First-principles data

[PBEsol] zinc tungsten oxide (ZnWO₄) [F4̄3m, #216], in the unit cell of ZnTeO₄: mean distance to the nearest neighbour = 1.809 Å, mean distance from the W site to its 4 nearest neighbours = 1.785 Å
[PBE] AgIn₂ [I4/mmm, #139], starting from orthorhombic Fmmm: volume = 23.2 Å³ per atom; vs measured: AgIn2 (I4/mcm): volume = 22.17 Å³/atom (diffraction)
[LDA] K₂CdF₂Cl₂ [P4/mmm, #123] (remark: without LO-TO splitting): highest zone-center phonon = 481 cm⁻¹
[RPBE] Hf₂Ta₃CrC₆ [Cm, #8]: magnetic moment = 0.16 μB per atom
[PBE] ScAlGa2N4 [R3m]: hole mass (harmonic mean over directions) = 0.685 m_e
[HSE06@PBE] cubic double perovskite barium magnesium tungstate, +0.8% biaxial strain parallel to (001): calculated band gap = 4.63 eV
[PBEsol] HfTaC2 [R-3m]: density of states within about 0.2 eV of the Fermi level = 0.285 states/eV per atom, mean Fermi velocity = 7.296 10⁵ m/s
[TPSS] ordered SrHf₀.₅Ti₀.₅O₃ [P4/mmm, #123]: formation energy = -3.31 eV per atom
[r2SCAN] pyrophanite (manganese metatitanate) [R3̄, #148] (remark: doubtful): hole mass (harmonic mean over directions) = 3.358 m_e
[LDA] HfSSe [P3̄m1, #164], external pressure of 4 GPa: calculated band gap = 0.00 eV
[PBEsol] Hg2TeS [P4/mmm], on the lattice of Pb2TeS: density of states within about 0.2 eV of the Fermi level = 0.662 states/eV per atom, mean Fermi velocity = 4.755 10⁵ m/s
[PET-OMAD-S+D3(BJ) (machine-learned potential)] Sb₂SeTe₂ [R3m, #160]: bulk modulus = 51 GPa; vs measured: Sb2SeTe2 (R-3m): bulk modulus = 44 GPa (powder, high-pressure X-ray diffraction)
[PBE] TiSeTe, 2D form: mean distance to the nearest neighbour = 2.649 Å, height between the outermost atoms = 3.386 Å, lattice constant a = 3.620 Å, mean distance from the Ti site to its 6 nearest neighbours = 2.695 Å
[PBE+D3(BJ)] ordered GaTe₀.₅Se₀.₅ [P6̄m2, #187], -3% biaxial strain in (0001), no Poisson relaxation: electron effective mass = 0.27 electron masses
[PBEsol] LiCuBr₂ [Pmn2₁, #31] (remark: without LO-TO splitting): highest zone-center phonon = 338 cm⁻¹
[PW91] MgCr₂Se₄ [Fd3̄m, #227]: largest spin moment on one atom = 3.051 μB
[PBEsol] Al₂GaP₂As [P3m1, #156]: formation energy = -0.48 eV per atom
[GFN1-xTB (tight binding)] WSSe [P3̄m1, #164], +1.5% uniaxial deformation along [112̄0] (remark: without LO-TO splitting): highest zone-center phonon = 423 cm⁻¹; vs measured: WSSe (Janus 2H-type monolayer, P3m1): highest zone-centre phonon = 423 cm⁻¹ (monolayer, 10 K, Raman)
[r2SCAN] ordered Hf₀.₅Zr₀.₅O₂ [P4̄m2, #115], external pressure of 2 GPa: electron effective mass = 0.89 electron masses
[WC] GeSb₂Se₂Te₂, 2D form, uniaxially strained by +0.75% along a shortest lattice vector (remark: doubtful): ionization energy = 5.82 eV
[PBE] lanthanum scandium oxide (LaScO₃) [P3m1, #156]: formation energy = -3.32 eV per atom
[TPSS] Fe₂PtNi₉ [Cmmm, #65]: density of states within about 0.4 eV of the Fermi level = 1.008 states/eV per atom, spin polarisation near the Fermi level = -54.74 %, largest spin moment on one atom = 2.874 μB
[rev-vdW-DF2] iron monoselenide (FeSe) [P4/nmm, #129], +3% uniaxial deformation along [110] (remark: doubtful; without LO-TO splitting): highest zone-center phonon = 335 cm⁻¹
[PBEsol] Lu3Mn3Ga2Si [P-6], spins ferromagnetic: formation energy = -0.37 eV per atom